When InGa7Se4S4 [Cm] (-2% [010] uniaxial strain) is calculated with HSE06@PBE, the calculated smallest direct gap is 2.019 eV.
When TiO2 [P4_2/nmc] (with the lattice vectors of HfO2) is calculated with AM05, the calculated smallest direct gap is 2.077 eV. In the lab, unstrained TiO2 (anatase, I41/amd) shows a smallest direct gap of 3.5 eV.
When ScAlN2 [P4/mmm] (+0.8% biaxial strain in the (100) plane) is calculated with RPBE, the calculated smallest direct gap is 0.722 eV.
We ran DFT (PBE) on phenacite-type Ge3N4 (-4.5% isotropic strain within the (0001) plane) and found that its calculated smallest direct gap is 2.566 eV.
We ran PBE+D3(BJ) on Hf3ZrS5Se3 [Cm] and found that its calculated smallest direct gap is 0.492 eV.
We ran LAK on ordered Ga0.25Sc0.75N [P-6m2] and found that its calculated smallest direct gap is 1.900 eV.
When ScPbPI2 [P-6m2] (with the lattice vectors of YPbPI2) is calculated with HSE06 hybrid DFT, the calculated smallest direct gap is 1.663 eV.
When Zn4GeSi3P8 [P-4] is calculated with DFT-LDA, the calculated smallest direct gap is 1.159 eV.
We ran DFT (PBEsol) on K2CuBiI6 [Fm-3m] (remark: doubtful: the gap is so narrow that the bands may be crossed or inverted) and found that its calculated smallest direct gap is 0.906 eV.
When cristobalite-type BAsO4 (-3% isotropic strain within the (001) plane) is calculated with HSE06@PBE, the calculated smallest direct gap is 6.728 eV.
We ran GW (G₀W₀@PBE) on zinc-blende CuCl [F-43m] (+2% [001] uniaxial strain) and found that its calculated smallest direct gap is 1.673 eV. Measurements on unstrained CuCl (F-43m) find a band gap of 3.39 eV (2 K).
We ran revPBE on ordered Hf0.5Zr0.5O2 [Pc] (at p = 3 GPa) and found that its calculated smallest direct gap is 3.899 eV.
When ice VIII (H2O) (-1% isotropic strain within the (001) plane) is calculated with GW (G₀W₀@PBE), the calculated smallest direct gap is 8.913 eV. As measured, unstrained H2O (ice, P63/mmc) has an optical gap of 7.4 eV (ultraviolet absorption edge).
We ran r2SCAN meta-GGA on PtAs2 [Pa-3] and found that its calculated smallest direct gap is 1.108 eV.
We ran DFT-LDA on ordered Ga0.8Al0.2P [R3m] (-0.75% isotropic strain within the (0001) plane) and found that its calculated smallest direct gap is 1.859 eV.
We ran PW91+SOC on a two-dimensional structure of MoO3 (uniaxial ΔL/L0 = +1% along the in-plane direction orthogonal to a shortest lattice vector) and found that its calculated smallest direct gap is 2.892 eV.